Simulation summary

Formula & Space group & Case & Theory & Remark & Result & lab value \\
\hline
cubic perovskite YAlO3 & Pm-3m & - & r²SCAN & - & mean electron effective mass 0.47 m_e & - \\
TaNbV2C3 & R3m & - & PET-MAD-S 1.6 (machine-learned potential) & without LO-TO splitting & highest zone-center phonon frequency 705 cm-1 & - \\
Cd₃InZn & Cm & - & PET-OMAD-S (machine-learned potential) & - & volume 22.2 Å³/atom & - \\
Pd₃CaGe & P4mm & - & GGA-PBEsol & - & bulk modulus 111 GPa & - \\
AuPtIrMn & Pmmm & in the TiIrPtAu lattice & HSE & - & density of states within about 0.2 eV of the Fermi level 0.475 states/eV per atom; spin polarisation near the Fermi level -0.50 %; largest spin moment on one atom 4.324 μB & - \\
ZrLaSi₃ & P6₃/mmc & in the LaTaSi₃ lattice & GGA-PBEsol & - & phonon-limited resistivity at 300 K 23.7 μΩ cm & - \\
Ga4B3Sb7 & R3m & - & PET-OMAD-S (machine-learned potential) & metallic, and in good metals electrons carry most of the heat; the lattice part leaves out scattering by electrons, so may be too high & lowest optical phonon at the zone centre (negative if imaginary) 26.12 cm⁻¹; mean lattice thermal conductivity at 300 K 17.51 W/(m K); lattice thermal conductivity across the c axis at 300 K 20.30 W/(m K); lattice thermal conductivity along the c axis at 300 K 11.92 W/(m K); mean lattice thermal conductivity at 300 K with a single isotope of each element 18.06 W/(m K) & - \\
LiO₂Cl & Cmcm & at 1 GPa & rVV10 & - & volume 13.4 Å³/atom & LiO2Cl (P42/ncm) at ambient pressure: volume 14.35 Å³/atom (293 K, diffraction) \\
CdNaPO₄ & I-4 & ε_biax = +3% in the (100) plane & GGA-PBEsol & without LO-TO splitting & highest zone-center phonon frequency 988 cm-1 & - \\
MoMg₃P₄ & Pmn2₁ & +1% uniaxial deformation along [100] & HSE & without LO-TO splitting & highest zone-center phonon frequency 435 cm-1 & - \\
ordered Ga₀.₅In₀.₅P₀.₅Sb₀.₅ & I2₁2₁2₁ & - & HSE & - & density 5.167 g/cm³; mean distance to the nearest neighbour 2.521 Å; lattice constant a 6.007 Å; lattice constant b 6.017 Å; lattice constant c 12.00 Å; mean distance from the In site to its 4 nearest neighbours 2.692 Å & - \\
ordered PbGe₃.₅Si₀.₅ & Imm2 & - & r²SCAN & - & density of states within about 0.4 eV of the Fermi level 0.069 states/eV per atom; highest zone-centre vibration of the computed cell 343.3 cm⁻¹ & - \\
InMn₂CuS₄ & I-42m & in the CuMn₂InSe₄ lattice & GGA-PBEsol & - & lowest optical phonon at the zone centre (negative if imaginary) 69.27 cm⁻¹ & - \\
Nb₂O₅ & C2/m & - & PET-OMAD-S (machine-learned potential) & doubtful: a label or description may not fit the structure that was computed & lowest optical phonon at the zone centre (negative if imaginary) 51.53 cm⁻¹ & - \\
Ta2HfSi2C5 & P3m1 & - & OFR2 & - & formation energy -0.10 eV/atom & - \\
TiSn₂S₂Se₄ & P-3m1 & - & r2SCAN+rVV10 & without LO-TO splitting & highest zone-center phonon frequency 310 cm-1 & - \\